Simulation summary

| Compound | Symmetry | Case | experiment | Method | Remark | Result |
|---|---|---|---|---|---|---|
| NaCuSe | P4/nmm | uniaxial [110] strain of -1.2% | - | PBEsol | without LO-TO splitting | maximum zone-center phonon frequency (no LO-TO splitting) 199 cm^-1 |
| iridium oxide (IrO₂) | P4₂/mnm | biaxially strained by -3% in the (001) plane | - | PET-OMAD-S (machine-learned potential) | - | E_strain 30.33 meV per atom; average of the two in-plane principal stresses (tension taken as positive) -16.18 GPa |
| rock-salt yttrium arsenide | - | - | - | PBEsol | - | electronic DOS in a window of about ±0.2 eV centered on the Fermi energy 0.117 states/eV per atom; Hill shear modulus 54.38 GPa; VRH-averaged elastic modulus E 133.9 GPa; elastic constant C11 200.6 GPa; elastic constant C12 24.01 GPa; elastic constant C44 38.89 GPa |
| In₂AlP₂Sb | I-4m2 | - | - | r2SCAN | - | theoretical band gap E_g 0.8 eV |
| Ga₅AlP₆ | C222 | biaxially strained by +1.2% in the (001) plane | - | GFN1-xTB (tight binding) | - | E_strain 2.047 meV per atom; average of the two in-plane principal stresses (tension taken as positive) 1.216 GPa |
| HfSnSe₂Te₂ | - | atomically thin sheet, with the lattice vectors of HfTiSe₂Te₂ | - | r2SCAN | - | workfunction 5.0 eV |
| NaY₃S₃TeSe | P-6 | - | - | HSE06@PBE | - | theoretical lowest direct band-gap energy E_dir 2.160 eV |
| alpha-tin | - | - | Debye temperature 210 K (gray, calorimetric, low-temperature limit); Sn (I41/amd): longitudinal speed of sound 3.32 km/s (polycrystal, 295 K), transverse speed of sound 1.67 km/s (polycrystal, 295 K); Sn (body-centred tetragonal, I41/amd): Knoop hardness 7 kgf/mm² | PET-OMat-S (machine-learned potential) | - | estimated Vickers hardness (empirical correlation) 2.653 GPa; speed of sound (longitudinal, polycrystalline) 3.271 km/s; polycrystalline shear wave velocity 1.812 km/s; elastic Debye temperature θ_D 180.6 K |
| BaPbHf2O6 | I4mm | - | - | r2SCAN | - | theoretical lowest direct band-gap energy E_dir 4.254 eV |
| Ge4SSe2Te | Pm | -2% uniaxial strain along [010] | - | LDA | doubtful | electron effective mass 0.41 m_e |
| La₃Ir₈Ag | R3m | - | - | PBEsol | - | theoretical band gap E_g 0.0 eV |
| GeSi₃C₃Sn | R3m | - | - | PET-OMAD-S (machine-learned potential) | - | atomic volume 14 Å³ per atom |
| ZnGeO₂ | Cmc2₁ | - | - | HSE06@PBE | - | theoretical lowest direct band-gap energy E_dir 3.115 eV |
| cubic perovskite lanthanum titanium trioxide | - | - | - | PBEsol | - | enthalpy of formation -3.3 eV per atom |
| NbPtS₄ | P2/m | - | - | LDA | doubtful: it includes the strain energy of another functional's geometry | enthalpy of formation -0.7 eV per atom |
| Ge₃Si₃N₈ | P-6 | under biaxial strain of +1.5% in the (0001) plane, other dimensions fixed | - | optB88-vdW | - | electron effective mass 0.34 m_e |